First-principles data

Ag2MoI4O14 (space group C2/c) by vdW-DF3-opt2 → a-axis lattice constant 12.315 Å, lattice parameter b 5.669 Å, unit-cell parameter c 17.378 Å, angle between the a and c axes 98.83 deg
K2S (potassium sulphide) (space group Fm-3m) by HSE06 → a-axis lattice constant 7.415 Å; vs expt.: a = 7.406 Å (cubic)
Ba3Bi2TeO9 (space group P-3c1) by BLYP → a-axis lattice constant 6.334 Å, unit-cell parameter c 15.255 Å; vs expt.: a = 6.183, c = 14.864 Å (diffraction)
MoOCl2 (space group C2/m) by B3LYP (remark: it relaxed far from the starting structure) → a-axis lattice constant 19.110 Å, lattice parameter b 3.783 Å, unit-cell parameter c 6.707 Å, angle between the a and c axes 104.39 deg; vs expt.: a = 12.721, b = 3.755, c = 6.524 Å (monoclinic NbOCl2-type layered, on the paper's own axes)